Within HSEsol+SOC, tetragonal scheelite BiVO4 is found to have a computed band gap of 3.10 eV.
HfSHBr [R3m, No. 160] was studied in HSE06+D3, where its computed band gap equals 3.13 eV.
Within HISS+SOC, a (001) film of TiPt4 (about 14 Å thick (on the ordered crystal's own axes)) is found to have a computed band gap of 0.00 eV.
the (100) MgNb2Ir2 surface [P4/mbm, No. 127] (15.3 Å slab) was studied in GGA-PBEsol, where its computed band gap equals 0.00 eV.
Within GGA-PBEsol, ZrAu3 [Pmmn] is found to have a computed band gap of 0.00 eV.
Within HSE, Au2Ag2Ga [C2/c, No. 15] is found to have a computed band gap of 0.00 eV.
In the lab, Pt0.5Ni0.5 (alloy, disordered fcc, Fm-3m) shows a band gap of 0 eV (a metal, no gap). NiPt [P2/m, No. 10] was studied in BEEF-vdW, where its computed band gap equals 0.00 eV.
Within HSE, In4Sn4Bi3Sb [P3m1, No. 156] is found to have a computed band gap of 0.00 eV.
Within HSE, the (001) UWC2 surface [Pnma, No. 62] (11.0 Å slab) is found to have a computed band gap of 0.00 eV.
Fe2HfSi2 [Pbcm, No. 57] was studied in GGA-PBEsol, where its computed band gap equals 0.00 eV.
the (110) Sr2MgAu surface [P4/mmm, No. 123] (10.8 Å slab) was studied in TASK, where its computed band gap equals 0.00 eV.
IrNi5Zn4 [P4/mmm, No. 123] was studied in TM, where its computed band gap equals 0.00 eV.
In the lab, Mg0.4Cd0.6Te (alloy, F-43m) shows a band gap of 2.35 eV (film, 5 K). Within HSE, the (100) ordered Mg0.4Cd0.6Te surface [C2, No. 5] (20.4 Å slab) is found to have a computed band gap of 1.71 eV.
CuAg3Hg2Sn2S4Se4 [P1, No. 1] was studied in r²SCAN, where its computed band gap equals 0.00 eV.
Within PBEsol+DMFT, the (010) MnFe2Ni3 surface [Amm2, No. 38] (3.4 Å slab) is found to have a computed band gap of 0.00 eV.
Within HSE12, the (100) KFeAgF6 surface [C2, No. 5] (11.8 Å slab) is found to have a computed band gap of 3.09 eV.
Within GGA-PBEsol, Ta2MnFe7Cd2 [Pm] is found to have a computed band gap of 0.00 eV.
Within sX-LDA, the (100) ordered In0.4Al0.6Sb surface [Imm2, No. 44] (8.9 Å slab) is found to have a computed band gap of 1.15 eV.
Within LAK, CsRbBr2F12 [R-3m] is found to have a computed band gap of 4.44 eV.
Within HSE06+D3, a sheet of Mg2SeI2 [P-3m1] (3 layers) is found to have a computed band gap of 3.43 eV.
TlHBr2 [I4/mcm, No. 140] was studied in HISS, where its computed band gap equals 3.70 eV.
Ba2SnP2 [P21/c, No. 14] was studied in r²SCAN, where its computed band gap equals 0.58 eV.
The (100) surface of MgPtPd4 [Cmmm] (5.9 Å film) was studied in HISS, where its computed band gap equals 0.00 eV.
PtNi2Cu3 [P3m1] was studied in HISS, where its computed band gap equals 0.00 eV.
Within HSE, Ni2CuAl3 [P4/mmm, No. 123] is found to have a computed band gap of 0.00 eV.
Within rev-vdW-DF2, a two-dimensional structure of AgHS [Aem2, No. 39] (4-layer) is found to have a computed band gap of 1.72 eV.
Within r²SCAN, ordered LaTa0.5Nb0.5O4 [Cm, No. 8] is found to have a computed band gap of 3.48 eV.
A sheet of ZrOTe [P4/nmm] (1 layer) was studied in r2SCAN+rVV10, where its computed band gap equals 0.99 eV.
The (100) surface of PtPd6Ag2 [C2/m] (16.6 Å film) was studied in GGA-PBEsol, where its computed band gap equals 0.00 eV.
Within HSE, the (110) TiV2Ir surface [F-43m, No. 216] (4.3 Å slab) is found to have a computed band gap of 0.00 eV.
Within HSE, V6FeIr [Pm-3, No. 200] is found to have a computed band gap of 0.00 eV.
the (010) HfTi2N2 surface [Immm, No. 71] (8.2 Å slab) was studied in BEEF-vdW, where its computed band gap equals 0.00 eV.